Computed values

tetragonal SrC2 (I4/mmm); PET-OMATPES (a learned potential that was trained on r2SCAN), at its own relaxed structure and not DFT's; average volume per atom 19.0 Å3/atom; vs experiment: volume = 19.09 Å³/atom (diffraction)
monoclinic InTaO4; rev-vdW-DF2; average volume per atom 12.3 Å3/atom; vs experiment: volume = 11.98 Å³/atom (diffraction)